{"compound": "InAlAg2Cl8", "space_group": "P-1", "method": "PBE+D3(BJ)", "formation energy per atom [eV atom⁻¹]": -1.1}
{"compound": "Mo3TiC2N2", "space_group": "P3m1", "method": "PBEsol", "formation energy per atom [eV atom⁻¹]": -0.5}
{"compound": "ordered Mg0.5Cd0.5Cl2", "space_group": "C2/m", "method": "PBEsol+D3(BJ)", "remark": "doubtful: it includes the strain energy of another functional's geometry", "formation energy per atom [eV atom⁻¹]": -1.6}
{"compound": "PbS", "space_group": "P63mc", "method": "r2SCAN", "remark": "doubtful: it includes the strain energy of another functional's geometry", "formation energy per atom [eV atom⁻¹]": -0.6, "experiment": "PbS (Fm-3m): formation enthalpy = -100.4 kJ/mol, or -0.5203 eV/atom (298 K)"}
{"compound": "RuFe2Mn3As3", "space_group": "Amm2", "method": "SevenNet-l3i5 (machine-learned potential)", "formation energy per atom [eV atom⁻¹]": -0.3}
{"compound": "Ga3PAs2", "space_group": "Cm", "method": "PBE", "formation energy per atom [eV atom⁻¹]": -0.4}
{"compound": "Ti5AlI2", "space_group": "I4/mmm", "system": "sheet, 1 layer", "method": "PBE+D3(BJ)", "formation energy per atom [eV atom⁻¹]": -0.4}
{"compound": "OsCa2H6", "space_group": "Fm-3m", "method": "MACE-MPA-0+D3(BJ) (machine-learned potential)", "formation energy per atom [eV atom⁻¹]": -0.7}
{"compound": "SnRb2Br2I4", "space_group": "Imm2", "method": "SevenNet-0+D3(BJ) (machine-learned potential)", "formation energy per atom [eV atom⁻¹]": -1.3}
{"compound": "ThCr2Si2-type Rh2BaAs2", "space_group": "I4/mmm", "method": "r2SCAN", "formation energy per atom [eV atom⁻¹]": -0.9}
{"compound": "Sc2SeTe2", "space_group": "P-6m2", "method": "PET-OMat-S (machine-learned potential)", "formation energy per atom [eV atom⁻¹]": -1.2}
{"compound": "Ga3InAs3Sb", "space_group": "Cm", "method": "SevenNet-l3i5+D3(BJ) (machine-learned potential)", "formation energy per atom [eV atom⁻¹]": -0.2}
{"compound": "TaNbN2", "space_group": "P-6m2", "method": "SevenNet-l3i5 (machine-learned potential)", "formation energy per atom [eV atom⁻¹]": -1.2}
{"compound": "MnS", "space_group": "Fm-3m", "method": "PBE", "remark": "not the ground state; doubtful: it includes the strain energy of another functional's geometry", "formation energy per atom [eV atom⁻¹]": -0.4, "experiment": "MnS (α, Fm-3m): formation enthalpy = -51.2 kcal/mol, or -1.11 eV/atom (298 K)"}
{"compound": "PtAuGe8", "space_group": "C222", "method": "PET-OMat-S (machine-learned potential)", "formation energy per atom [eV atom⁻¹]": 0.0}
{"compound": "Ga6TeSe5", "space_group": "Cm", "method": "PBE+D3(BJ)", "formation energy per atom [eV atom⁻¹]": -0.5}
{"compound": "TiP2O7", "space_group": "P21", "method": "LDA", "remark": "doubtful: it includes the strain energy of another functional's geometry", "formation energy per atom [eV atom⁻¹]": -2.7}
{"compound": "AlGa10SbP12", "space_group": "P1", "method": "PBEsol", "formation energy per atom [eV atom⁻¹]": -0.3}
{"compound": "RhLiRb2Cl6", "space_group": "P-3m1", "method": "BLYP", "remark": "doubtful: it includes the strain energy of another functional's geometry", "formation energy per atom [eV atom⁻¹]": -1.5}
{"compound": "NbTiSi2", "space_group": "Cmmm", "method": "PBEsol", "formation energy per atom [eV atom⁻¹]": -0.5}
{"compound": "Mg2SnGeO6", "space_group": "R3", "method": "r2SCAN", "formation energy per atom [eV atom⁻¹]": -2.3}
{"compound": "BiSbSeTe2", "space_group": "R3m", "system": "atomically thin sheet, 1 layer", "method": "PBEsol+D3", "formation energy per atom [eV atom⁻¹]": -0.1}
{"compound": "AlLiBr4", "space_group": "Cmmm", "method": "SCAN", "remark": "doubtful: it includes the strain energy of another functional's geometry", "formation energy per atom [eV atom⁻¹]": -1.5}
{"compound": "AlB2-type NbB2", "method": "r2SCAN", "formation energy per atom [eV atom⁻¹]": -0.8, "experiment": "formation enthalpy = -181 kJ/mol (298 K, direct synthesis calorimetry)"}